First-principles data

* Hf5BN4 in No. 87, dilute solid solution of molybdenum: DFT-r2SCAN heat of solution of Mo 2.15 eV, heat of solution of Mo at saturation 2.30 eV, change of volume by one atom of Mo -3.7 Å³
* LaGeI in No. 164: r2SCAN+rVV10 volume 32.4 Å³ per atom
* ZnGa2Ge3Te2 in No. 5, (201) slab: DFT-r2SCAN surface energy 0.53 J/m²
* Fe5Al6 in Immm: DFT-r2SCAN density 5.02 g/cm³, energy above competing phases 48 meV/atom, cohesive energy 4.28 eV/atom, states at Fermi level 0.40 per eV per atom
* Ba2Zn3Ge5 in No. 115, (103) slab: the study of adsorption in HSE06+D4 (starting from r2SCAN's structures) (remark: on one of two sides that nearly tie) adsorption energy of H by HSE06+D4 -0.28 eV
* Nb2B in No. 140: DFT-r2SCAN bulk modulus 229 GPa
* CuIn3As2Se2 in No. 115: r2SCAN+rVV10 density 5.68 g/cm³, energy above competing phases 8 meV/atom, cohesive energy 3.39 eV/atom
* TbNiB4 in I4/mmm: DFT-r2SCAN energy of formation -0.65 eV per atom
* Co2P2O7 in No. 14, (010) slab: r2SCAN+U+rVV10 ionization potential 7.27 eV
* Cu2InGaTe2Se2 in No. 5: HSE06 with spin-orbit coupling excess of the least direct gap over the band gap by HSE06 with spin-orbit coupling 0.00 eV, narrowing of HSE06's band gap by spin-orbit coupling 0.17 eV
* Mn7F16 in No. 12: r2SCAN+U theoretical band gap 0.57 eV
* Sc4HfN5 in No. 71, Cl interstitial: DFT-r2SCAN (remark: with one N atom pushed out of its site) volume that one added Cl atom takes up 22.0 Å³
* ZnBe3Te4 in No. 121, (110) slab: DFT-r2SCAN surface energy 0.40 J/m²
* InO in No. 139: DFT-r2SCAN binding energy of a hydrogen-like acceptor 164.7 meV, orbital radius of a hydrogen-like acceptor 3.7 Å, binding energy of a hydrogen-like donor 25.2 meV, orbital radius of a hydrogen-like donor 27.8 Å, static permittivity that screens a point charge 10.1
* YZr2Ga in No. 63: r2SCAN+rVV10 volume 23.4 Å³ per atom
* Pd4Au in No. 71, (015) slab: DFT-r2SCAN surface energy 1.42 J/m²
* ZrIrSn in No. 189: DFT-r2SCAN root-mean-square Fermi velocity 6.41 10⁵ m/s, plasma frequency along a 0.81 eV, plasma frequency along b 0.81 eV, plasma frequency along c 4.75 eV
* La2MnN3 in No. 1: DFT-r2SCAN elongation of the equilibrium shape 1.06, flatness of the equilibrium shape 1.05, share of the equilibrium shape on its main form of face 18 %, mean surface energy of the equilibrium shape 1.089 J/m², formation energy of a 5 nm particle -1.131 eV per atom, sphericity of the equilibrium shape 0.91
* Ag2GeSeS2 in No. 36, Co substitutional on Ag: the study of a defect in HSE06 (in r2SCAN's lattice) defect's donor level by HSE06, below the conduction-band bottom 0.23 eV, defect's deepest level by HSE06, from the nearer band edge 0.23 eV
* BaPb2H2(CO3)2 in No. 166: DFT-HSE06 theoretical band gap 4.25 eV
* AgCd2InS4 in No. 31, (110) slab: r2SCAN+rVV10 surface energy 0.46 J/m²
* Cu2HgO4 in No. 88: r2SCAN+rVV10 elongation of the equilibrium shape 1.19, flatness of the equilibrium shape 1, mean surface energy of the equilibrium shape 1.38 J/m², formation energy of a 5 nm particle -0.494 eV per atom
* TiNbB4 in No. 191: r2SCAN+rVV10 density 5.77 g/cm³, energy above competing phases -4 meV/atom, cohesive energy 7.12 eV/atom, states at Fermi level 0.23 per eV per atom
* spinel ZnGa2O4 in Fd-3m: DFT-r2SCAN electronic permittivity 3.84, lowest optical vibration at Γ 133 cm⁻¹, highest vibration at Γ, with the longitudinal shift 709 cm⁻¹ [lab value: electronic permittivity 3.78 (single crystal, infrared ellipsometry)]
* Ga2Se3 in No. 166: r2SCAN+D4 volume 21.8 Å³ per atom [lab value: Ga2Se3 (Cc): volume 24.56 Å³/atom (diffraction)]
* L21 ScPd2Al: DFT-r2SCAN density 7.41 g/cm³, energy above competing phases -34 meV/atom, cohesive energy 4.92 eV/atom, states at Fermi level 0.46 per eV per atom
* Mn2GaSbO6 in No. 146: r2SCAN+U density 5.83 g/cm³, energy above competing phases -11 meV/atom
* Mn3FeCo4 in No. 123: r2SCAN+rVV10 density 8.34 g/cm³, energy above competing phases 42 meV/atom, cohesive energy 4.57 eV/atom, states at Fermi level 0.62 per eV per atom
* TiNiSi-type LaPtSn in No. 62, (101) slab: DFT-r2SCAN (remark: on (101), O next to La, H to La and Pt) barrier to splitting adsorbed H2O in r2SCAN 0.04 eV, transition-state energy for splitting H2O in r2SCAN -0.92 eV
* CuAu-ordered Ga2AsP: r2SCAN+rVV10 shear modulus 53 GPa, Young's modulus 130 GPa
* Bi2AlS4Br in No. 6, (001) slab: r2SCAN+D4 (remark: perhaps lowered by a distortion) surface energy 0.24 J/m²
* Cs2K2OCl2 in No. 139: r2SCAN+rVV10 energy of formation -1.85 eV per atom